Computed values

crystal	space group	case	measured	functional	remark	result
MgZrAs2	R-3m	-	-	DFT (LDA)	-	N(E) within ~0.2 eV of EF 0.213 states/eV per atom; ⟨vF⟩ 6.142 10⁵ m/s
Ti2Ni2AlSb	R3m	-0.8% biaxial strain in the (0001) plane	-	PET-OMat-S (machine-learned potential)	-	average volume per atom 16.4 Å³/atom
LiCuAl2	Fm-3m	-	-	PET-OMAD-S (machine-learned potential)	-	frequency of the lowest Γ-point optical mode (negative values denote imaginary frequencies) 180.5 1/cm
Sn2GeSi	P-4m2	(001) in-plane biaxial strain of -0.5%	-	MACE-MPA-0 (machine-learned potential)	-	frequency of the lowest Γ-point optical mode (negative values denote imaginary frequencies) 66.77 1/cm
CoNiAl2	P2/m	biaxially strained by +1.5% in the (010) plane, cell otherwise fixed	-	MACE-MPA-0 (machine-learned potential)	-	elastic strain energy 5.798 meV/atom; avg. in-plane stress (+ = tension) 4.842 GPa
α-quartz silica	-	(0001) in-plane biaxial strain of +1.5%	-	DFT-PBE	doubtful	directionally averaged hole effective mass (harmonic mean) 3.576 m₀
Ge2InGaTe5	P3m1	-	-	DFT-PBE	doubtful: it includes the strain energy of another functional's geometry	ΔHf -0.14 eV/atom
TiSi3O8	R-3m	(11-20) in-plane biaxial strain of -1.5%	-	DFT-PBEsol	-	perpendicular strain ε⊥ along the (11-20) normal 1.639 %
MgCdS2	R3m	(10-10) in-plane biaxial strain of -3%	-	DFT-PBEsol	without LO-TO splitting	maximum zone-center phonon frequency (no LO-TO splitting) 353 1/cm
PbAl2HfO6	Imm2	(010) in-plane biaxial strain of -3%	-	DFT-PBE	-	electron band mass 1.14 m₀
SbI2	I4/mmm	-	-	vdW-DF-cx	-	N(E) within ~0.2 eV of EF 0.578 states/eV per atom; ⟨vF⟩ 5.468 10⁵ m/s; free-carrier plasma energy averaged over all directions 3.998 eV; unscreened plasma energy in the basal plane 4.427 eV; ħω_p,c 2.959 eV; direction-averaged ρλ 18.04 10⁻¹⁶ Ω m²
InGaSe2	-	sheet	-	PET-MAD-S 1.6+D3(BJ) (machine-learned potential)	without LO-TO splitting	maximum zone-center phonon frequency (no LO-TO splitting) 271 1/cm
Mg3Na2P2S	P4/mmm	biaxially strained by -2.4% in the (001) plane, cell otherwise fixed	-	DFT-PBEsol	-	frequency of the lowest Γ-point optical mode (negative values denote imaginary frequencies) 90.87 1/cm
TiPdGe2	Pmn21	-	-	DFT-PBE	-	ΔHf -0.37 eV/atom
L10 iron palladium	-	collinear AFM, moments changing sign from one (100) plane to the next	FePd (alloy, Fm-3m): saturation moment per atom = 1.685 μB (magnetic induction)	r2SCAN+rVV10	-	net magnetic moment μ 0.00 μB per atom
AuTlSe2	I-4m2	(001) in-plane biaxial strain of +1%	-	optB88-vdW	-	N(E) within ~0.2 eV of EF 0.837 states/eV per atom; ⟨vF⟩ 3.607 10⁵ m/s; elastic strain energy 0.292 meV/atom; avg. in-plane stress (+ = tension) 0.150 GPa